DFT results

According to PET-OMat-S (machine-learned potential), GaAl<sub>3</sub>N<sub>4</sub> (space group Pm-3m, no. 221) (at 6 GPa) has a minimum optical phonon frequency ω<sub>min</sub> at the Γ point (imaginary modes negative) of 214.3 1/cm.

According to SevenNet-l3i5 (machine-learned potential), GeSi<sub>3</sub> (space group Pmn2<sub>1</sub>, no. 31) has a minimum optical phonon frequency ω<sub>min</sub> at the Γ point (imaginary modes negative) of 107.8 1/cm.

At the SevenNet-l3i5 (machine-learned potential) level, InSc<sub>4</sub>YN<sub>6</sub> (space group C2, no. 5) shows a minimum optical phonon frequency ω<sub>min</sub> at the Γ point (imaginary modes negative) of 134.6 1/cm.

According to PET-OMat-S+D3(BJ) (machine-learned potential), Nb<sub>2</sub>Pd<sub>3</sub>Te<sub>8</sub> (space group Pbam, no. 55) has a minimum optical phonon frequency ω<sub>min</sub> at the Γ point (imaginary modes negative) of 28.31 1/cm.

At the GGA-PBEsol level, wurtzite GaN (space group P63mc) (-0.75% biaxial strain in the (0001) plane) shows a minimum optical phonon frequency ω<sub>min</sub> at the Γ point (imaginary modes negative) of 136.1 1/cm, a ⟨ε<sub>∞</sub>⟩ of 5.783 and an isotropically averaged refractive index n(λ → ∞) of 2.405. Experimentally, unstrained GaN (P63mc) has an electronic permittivity of 5.5. Experimentally, unstrained GaN (wurtzite, P63mc) has a refractive index of 2.4 (at 555 nm, 300 K).

According to GGA-PBEsol, 4H-SiC (at 6 GPa) has a minimum optical phonon frequency ω<sub>min</sub> at the Γ point (imaginary modes negative) of 188.4 1/cm and a ⟨ε<sub>∞</sub>⟩ of 7.092. Measurements on SiC (4-layer polytype, P63mc) at ambient pressure find an electronic permittivity of 6.78 (along c, fit to measured refractive indices).

According to PET-OMAD-S (machine-learned potential), delta′-NbN (space group P6<sub>3</sub>/mmc, no. 194) (-1% biaxial strain in the (10-10) plane) has a minimum optical phonon frequency ω<sub>min</sub> at the Γ point (imaginary modes negative) of 183.9 1/cm.

At the MACE-MPA-0 (machine-learned potential) level, CaSrO<sub>2</sub> (space group R-3m, no. 166) shows a minimum optical phonon frequency ω<sub>min</sub> at the Γ point (imaginary modes negative) of 130.8 1/cm.